La4AsTe7 [P-4m2] / r²SCAN+rVV10 / volume 30.9 Å³ per atom
monoclinic Y$_{2}$OsGa$_{3}$ [Cm] / r2SCAN meta-GGA / shear modulus G 45 GPa / Young's modulus of elasticity 115 GPa
Na10O3Cl4 [I4/mmm] / HSE06 hybrid DFT / theoretical bandgap energy 3.57 eV
orthorhombic TiMoB [Cmcm] / r2SCAN meta-GGA / volume 12.2 Å³ per atom
monoclinic FeNiSb$_{4}$ [P2$_{1}$/c], double counting: fixed, bands: r2scan, kelvin: 600 / r²SCAN+DMFT at 600 K with a fixed double counting, paramagnetic / gap in the paramagnetic DMFT spectral function 0.0 eV / DMFT quasiparticle mass enhancement m*/m$_{b}$ 1.33 / γ$_{DMFT}$ per f.u. 3.3 mJ/(mol K²) / maximum persistent local magnetic moment along one axis in the paramagnetic state (DMFT) 0.32 μ_B / largest unscreened (instantaneous) local moment along one axis within DMFT 1.70 μ_B
cubic K$_{2}$NaYF$_{6}$ [Fm$\bar{3}$m] / diffusion Monte Carlo on cohesion (with LDA's fixed nodes, against r²SCAN) / DMC correction to E$_{coh}$ 0.09 eV atom⁻¹
NH4HCO2 [Pc] / diffusion Monte Carlo on cohesion (with LDA's fixed nodes, against r²SCAN+rVV10) / DMC correction to E$_{coh}$ -0.02 eV atom⁻¹
triclinic sodium orthostannate [P$\bar{1}$] / HSE06 hybrid DFT / theoretical direct band gap 3.77 eV
trigonal Al$_{2}$V$_{4}$O$_{9}$ [P$\bar{3}$c1] / HSE06 hybrid DFT / E$_{form}$ -2.87 eV atom⁻¹
cubic Rb$_{3}$GaF$_{6}$ [Fm$\bar{3}$m] / r2SCAN meta-GGA / volume 18.3 Å³ per atom
cubic scandium oxide [Ia$\bar{3}$], no spin / r2SCAN meta-GGA / volume 11.9 Å³ per atom [observed: Sc2O3 (Ia-3): volume = 11.89 Å³/atom (296 K, diffraction)]
Ni2ScSbO6 [R3] / r2SCAN meta-GGA / theoretical bandgap energy 2.68 eV
SrNi4O8 [R-3m] / r²SCAN+U / theoretical direct band gap 0.52 eV
orthorhombic Sc$_{4}$GeS$_{2}$ [Cmcm] / r2SCAN meta-GGA / shear modulus G 52.2 GPa / Young's modulus of elasticity 132 GPa
monoclinic Si$_{2}$BP [Cc] / r²SCAN+rVV10 / bulk elastic modulus 126 GPa
tetragonal Nb$_{5}$Si$_{3}$H [I4/mcm], no spin / r2SCAN meta-GGA / ρ 7.00 g/cm^3 / cohesive energy per atom 6.09 eV atom⁻¹ / DOS at E$_{F}$ 0.426 per eV per atom
orthorhombic Ca$_{3}$AlAs$_{3}$ [Pnma] / diffusion Monte Carlo on cohesion (with LDA's fixed nodes) / cohesive energy E$_{coh}$ from diffusion quantum Monte Carlo 3.70 eV atom⁻¹
orthorhombic V$_{6}$Mo$_{5}$Al [Immm], (101)-oriented surface / r2SCAN meta-GGA / work function φ 4.14 eV
orthorhombic DyNiZn [Pnma] / r2SCAN meta-GGA / E$_{form}$ -0.47 eV atom⁻¹
Tl4SeI2 [Pbam] / r²SCAN+rVV10 / volume 37.9 Å³ per atom
monoclinic CaV$_{3}$O$_{8}$ [C2/m] / r²SCAN+U (remark: the magnetic order is undecided) / magnetization M 0.08 Bohr magnetons per atom
Ti6PtSb [Pm-3], (211) surface / r2SCAN meta-GGA / surface energy σ 1.99 J/m²
BiAlTeO6 [P312] / r2SCAN meta-GGA / shear modulus G 77 GPa / Young's modulus of elasticity 199 GPa
hexagonal Ti$_{5}$CuSb$_{3}$ [P6$_{3}$/mcm], (0001)-oriented surface / r2SCAN meta-GGA / surface energy σ 1.43 J/m²